Computed values

alpha-cristobalite-like CO2 [P4_12_12], (100) surface, 6.0 Å film by PBE0@PBE → CBM depth below vacuum 2.69 eV
Ga2AlP2Sb [P3m1], sulfur-for-phosphorus substitution (next to 1 Al and 3 Ga), 1 in 8 by WC (remark: doubtful: it includes the strain energy of another functional's geometry) → ΔE_sub 0.04 eV
CoCdAs [P4/nmm] by MACE-MPA-0 (machine-learned potential) → single-crystal elastic constant C44 0.70 GPa, polycrystalline Poisson's ratio ν (Hill average) 0.448, longitudinal wave speed c_L in a polycrystal 3.654 km/s, v_t (polycrystal) 1.121 km/s, Debye temperature derived from elastic moduli 148.1 K
GeSb2SeTe3, neutral selenium vacancy in a sheet, 28-atom cell, from the pure elements by DFT-PBEsol → formation energy E_f 1.72 eV
Ti2TaAlC2 [P6_3mc] by DFT-r2SCAN → electronic DOS in a window of about ±0.4 eV centered on the Fermi energy 0.314 states/eV per atom
Co2Pd [P-3m1], (11-20) surface, 5.3 Å film by DFT-PBE → net spin moment 1.34 Bohr magnetons per atom
Ru2FePb [Fm-3m] by DFT (LDA) (remark: doubtful: it includes the strain energy of another functional's geometry) → formation energy 0.47 eV atom⁻¹
24H-CdI2, two-dimensional structure, 4 layers by optB88-vdW → cleavage energy E_cl 0.25 J m-2
InAlN2 [P3m1] by DFT-r2SCAN → static dielectric constant 10.1
In3Al5P8 [Cm], Ge substituting for P (site 8 of 8), 1 in 16 by DFT-PBEsol → lattice parameter a 26.28 Å, unit cell dimension b 3.987 Å, cell parameter along the c axis 6.844 Å, average of the 4 shortest interatomic distances from the doping site 2.503 Å, relative change in volume per atom 0.831 %
Ge2SbBiTe5 [P3m1], As substituting for Te (next to 3 Bi), 5% As by DFT-PBE → theoretical widest band gap in the vicinity of the Fermi level 0.417 eV, theoretical gap between the highest occupied and lowest unoccupied levels 0.000 eV
Tl3Br2I [P-6m2], (11-20) surface, 6.8 Å film by DFT-r2SCAN → CBM depth below vacuum 2.88 eV
ordered Sb2S0.5Se1.5Te [Cm], two-dimensional structure, 2 layers by r2SCAN+rVV10 (remark: doubtful) → directional harmonic mean hole mass ⟨1/m_h*⟩⁻¹ 0.536 mₑ
Y2CdP2Br2 [R3m], selenium-for-bromine substitution (3-fold site), 12.5% Se by DFT-PBE (remark: doubtful: the moment doesn't fit the electron count, so bands are partly filled on this k-mesh) → total spin moment per cell 0.728 μ_B, largest on-site spin moment 0.076 μ_B
ZnSiCS [R3m], (11-20) surface, 9.9 Å film by DFT-PBEsol → ionization energy 5.02 eV
LiNbO3-type MnSnO3 by PET-OMat-S (machine-learned potential) (remark: not the ground state) → cell volume per atom 12.3 Å³/atom; vs experimental value: MnSnO3 (R-3): volume = 12.02 Å³/atom (diffraction)
Zr2Ir [I4/mcm] by DFT-PBEsol → electronic DOS in a window of about ±0.2 eV centered on the Fermi energy 1.191 states/eV per atom
HfSnGe2Si2N8 [P1] by DFT-PBEsol → theoretical widest band gap in the vicinity of the Fermi level 1.531 eV, theoretical gap between the highest occupied and lowest unoccupied levels 1.531 eV
tetragonal WSi2 [I4/mmm] by DFT-PBEsol → electronic DOS in a window of about ±0.4 eV centered on the Fermi energy 0.129 states/eV per atom
Fe3Ni [Cmmm] by DFT-PBEsol → net spin moment 1.92 Bohr magnetons per atom
ordered Hf0.75Zr0.25C [Pmmm], neutral antisite hafnium on the zirconium sublattice, 32-atom cell by DFT-r2SCAN → mean outward relaxation of the nearest neighbours around the defect -0.013 Å, greatest distance moved by any host atom 0.013 Å
Zr2CS MAX phase, (11-20) surface, 5.1 Å film by DFT-PBEsol → electronic DOS in a window of about ±0.2 eV centered on the Fermi energy 0.448 states/eV per atom
GeNiSi [F-43m], (110) surface, 5.9 Å film by DFT-PBEsol → surface energy γ 1.23 J m-2
Ga4Al3As7 [R3m], silicon-for-aluminum substitution (site 2 of 3), 1 in 9 by r2SCAN+rVV10 (remark: doubtful: it includes the strain energy of another functional's geometry) → ΔE_sub 2.16 eV
ordered BeZn2S1.5Se1.5 [Cm] by PBE+D3 (remark: doubtful: it includes the strain energy of another functional's geometry) → formation energy -0.82 eV atom⁻¹
In2GaAs3 [I-4m2], P substituting for As (next to 2 Ga and 2 In), 1 in 15 by DFT-PBEsol → lattice parameter a 4.185 Å, cell parameter along the c axis 17.90 Å, average of the 4 shortest interatomic distances from the doping site 2.483 Å, relative change in volume per atom -0.785 %
Mg2SSe [R3m], (11-20) surface, 6.2 Å film by HSE06@PBE → theoretical minimum vertical band gap 3.675 eV
ordered Mg0.5CdZn0.5SO [Amm2] by SevenNet-l3i5 (machine-learned potential) → cell volume per atom 19.7 Å³/atom
altaite (PbTe), arsenic-for-tellurium substitution, 1 in 16 by DFT-PBE (remark: doubtful) → ΔE_sub 1.27 eV
hausmannite (Mn3O4) by r2SCAN+rVV10 → largest on-site spin moment 4.279 μ_B; vs experimental value: ordered moment = 3.78 μB (hausmannite, for Mn, 29 K, tetrahedral A site)
InS [C2/m], two-dimensional structure, 3 layers by r2SCAN+D4 → CBM depth below vacuum 3.74 eV
ordered Mg0.5Cd0.5In2O4 [F-43m] by DFT-r2SCAN → cell volume per atom 13.4 Å³/atom